DFT results

r2SCAN gives orthorhombic Pb3MgS3Se (space group Amm2, No. 38) an average volume per atom of 25.3 A^3/atom.

r2SCAN predicts that orthorhombic francium magnesium sulfide (Fr2MgS2) (space group Ibam, No. 72) has an average volume per atom of 35.2 A^3/atom.

SevenNet-l3i5+D3(BJ) (machine-learned potential) gives monoclinic ordered Ba0.5Sr0.5As2F8 (space group C2/m, No. 12) an average volume per atom of 15.2 A^3/atom.

SevenNet-l3i5 (machine-learned potential) gives triclinic lanthanum platinum oxide (LaPtO4) (space group P-1, No. 2) an average volume per atom of 14.6 A^3/atom.

LDA gives HfSe2 (space group R-3m) an average volume per atom of 24.2 A^3/atom.

r2SCAN predicts that Cs2LiAgBr2Cl2 (space group Pmm2) has an average volume per atom of 32.5 A^3/atom.

HSE06 predicts that tetragonal hafnium bismuth antimonide (Hf4Bi7Sb) (space group I-42m, No. 121) has an average volume per atom of 26.4 A^3/atom.

r2SCAN predicts that tetragonal Zr2Pd2InBi intermetallic (space group I-42d, No. 122) has an average volume per atom of 22.1 A^3/atom.

HSE06 predicts that monoclinic lithium aluminum gallium sulfide (Li3AlGa2S6) (space group Cm, No. 8) has an average volume per atom of 17.6 A^3/atom.

PBEsol predicts that stannite copper cadmium germanium selenide (space group I-42m, No. 121) has an average volume per atom of 22.7 A^3/atom.

MACE-MPA-0 (machine-learned potential) predicts that monoclinic ordered Hf0.25Zr1.75O (space group Cm, No. 8) has an average volume per atom of 16.2 A^3/atom.

r2SCAN gives Y3Te2Se (space group I4/mmm) an average volume per atom of 27.7 A^3/atom.

TPSSh predicts that tetragonal InAgMgCaSe4 (space group I-4, No. 82) has an average volume per atom of 29.7 A^3/atom.

r2SCAN predicts that orthorhombic Pt2CuAl5 intermetallic (space group Cmmm, No. 65) has an average volume per atom of 14.6 A^3/atom.

MACE-MPA-0 (machine-learned potential) predicts that trigonal SnAl2SrBa2O9 (space group P-3m1, No. 164) has an average volume per atom of 12.8 A^3/atom.

r2SCAN+rVV10 predicts that TiMnS4 (space group P2/m) has an average volume per atom of 19.2 A^3/atom.

EAM (force field) predicts that tetragonal Fe4Pd5 intermetallic (space group I4/mmm, No. 139) has an average volume per atom of 13.4 A^3/atom.

r2SCAN predicts that hexagonal Nb2Co3Al intermetallic (space group P63/mmc, No. 194) has an average volume per atom of 13.0 A^3/atom.

PET-OMAD-S (machine-learned potential) gives Al2BNP2 (space group Cm) an average volume per atom of 13.8 A^3/atom.

r2SCAN gives tetragonal gold silver germanide (Au5Ag4Ge) (space group P4/mmm, No. 123) an average volume per atom of 17.5 A^3/atom.

r2SCAN predicts that orthorhombic niobium cobalt germanide (NbCoGe) (space group Pnma, No. 62) has an average volume per atom of 13.9 A^3/atom.

r2SCAN+D3(BJ) gives Mg7InSn2 (space group I4/mmm) an average volume per atom of 23.8 A^3/atom.

MACE-MPA-0 (machine-learned potential) predicts that L12 Rh3Nb has an average volume per atom of 15.0 A^3/atom. In experiments on it, the volume is 14.43 Å³/atom (diffraction).

SevenNet-l3i5 (machine-learned potential) predicts that orthorhombic CoZnAg4Ba4O4Se4 (space group Cmmm, No. 65) has an average volume per atom of 20.5 A^3/atom.

r2SCAN predicts that orthorhombic ordered B3Al0.5In0.5Sb3As (space group Fmm2, No. 42) has an average volume per atom of 20.0 A^3/atom.

HSE06 predicts that Ga2Al3Sb2P3 (space group Cm) has an average volume per atom of 23.5 A^3/atom.

r2SCAN predicts that IrRh2Co5 (space group C2221) has an average volume per atom of 12.4 A^3/atom.

PBEsol predicts that Al3Ga3N2P3As (space group Cm) has an average volume per atom of 17.0 A^3/atom.

MACE-MPA-0 (machine-learned potential) predicts that tetragonal cobalt molybdenum silicide (Co5MoSi4) (space group P4/mmm, No. 123) has an average volume per atom of 10.9 A^3/atom.

PBEsol predicts that tetragonal zirconium silicide (Zr8Si) (space group I4/mmm, No. 139) has an average volume per atom of 20.9 A^3/atom.

r2SCAN+D3(BJ) predicts that 3R-tantalum diselenide has an average volume per atom of 22.1 A^3/atom. In experiments on TaSe2 (P63/mmc), the volume is 21.67 Å³/atom (diffraction).

MACE-MPA-0 (machine-learned potential) gives orthorhombic V2PdNi intermetallic (space group Cmmm, No. 65) an average volume per atom of 13.1 A^3/atom.